First-principles data

| Crystal | Space group | Functional | Calculated band gap [eV] | measured |
|---|---|---|---|---|
| Ag2GeS3 | Cmc21 | DD-r²SCANH with spin-orbit coupling | 1.8 | band gap 1.98 eV (optical absorption edge) |
| rubidium hexabromotitanate(IV) (Rb₂TiBr₆) | Fm3̄m | HSE06 hybrid DFT | 2.6 | - |
| LuInSe2 | R-3m | DD-r²SCANH with spin-orbit coupling | 1.1 | - |